Simulation summary

Q: What does PBEsol give for CuMoO4-III (space group P-1) (-1.5% biaxial strain in the (010) plane) (remark: not the ground state; without LO-TO splitting)?
A: The highest zone-center phonon is 838 cm-1.

Measurements on SO2 (Aea2) find a highest zone-centre phonon of 1322 cm⁻¹ (infrared absorption).
Task: estimate the HSE06+D3(BJ) result for SO2 (space group P42/mbc) (remark: without LO-TO splitting).
Answer: highest zone-center phonon 1300 cm-1

Task: estimate the PET-OMat-S (machine-learned potential) result for La2Ge2Se (space group R-3m, No. 166) (remark: without LO-TO splitting).
Answer: highest zone-center phonon 199 cm-1

Q: What does HSE06 give for CaIr2SiGe (space group I4mm, No. 107) (+1% biaxial strain in the (100) plane) (remark: without LO-TO splitting)?
A: The highest zone-center phonon is 399 cm-1.

Q: What does SOGGA give for KRbLaYTe4 (space group P2/m, No. 10) (remark: without LO-TO splitting)?
A: The highest zone-center phonon is 165 cm-1.

Task: estimate the PBEsol result for Ag3SO4F (space group P-43m) (remark: without LO-TO splitting).
Answer: highest zone-center phonon 1018 cm-1

Task: estimate the r2SCAN result for YAgSe2 (space group C2/m, No. 12) (+1% biaxial strain in the (010) plane, other dimensions held) (remark: without LO-TO splitting).
Answer: highest zone-center phonon 199 cm-1

Q: What does PET-OMAD-S (machine-learned potential) give for Rb2NaP (space group P63/mmc, No. 194) (remark: without LO-TO splitting)?
A: The highest zone-center phonon is 169 cm-1.

Task: estimate the PET-OMat-S (machine-learned potential) result for ZrV2N3 (space group P4/mmm, No. 123) (remark: without LO-TO splitting).
Answer: highest zone-center phonon 643 cm-1

Q: What does PBEsol give for SmIr2Sn2 (space group I4/mmm, No. 139) (remark: without LO-TO splitting)?
A: The highest zone-center phonon is 226 cm-1.

Task: estimate the SevenNet-l3i5 (machine-learned potential) result for BaLi2SiTe3Se (space group Cm) (remark: without LO-TO splitting).
Answer: highest zone-center phonon 366 cm-1

Task: estimate the HSE06 result for Ba2Pt2RhAuB4 (space group C222, No. 21) (remark: without LO-TO splitting).
Answer: highest zone-center phonon 597 cm-1

Task: estimate the PBEsol result for TiPdZnIn (space group F-43m, No. 216) (remark: without LO-TO splitting).
Answer: highest zone-center phonon 197 cm-1

Task: estimate the rev-vdW-DF2 result for B4PAsSb2 (space group Pmm2, No. 25) (remark: without LO-TO splitting).
Answer: highest zone-center phonon 688 cm-1

Task: estimate the PBEsol result for CaRuRhP2 (space group I-4m2, No. 119) (remark: without LO-TO splitting).
Answer: highest zone-center phonon 414 cm-1

Task: estimate the PET-OMAD-S (machine-learned potential) result for Cu4AlGaS6 (space group Cm) (+2.4% biaxial strain in the (001) plane, other dimensions held) (remark: without LO-TO splitting).
Answer: highest zone-center phonon 404 cm-1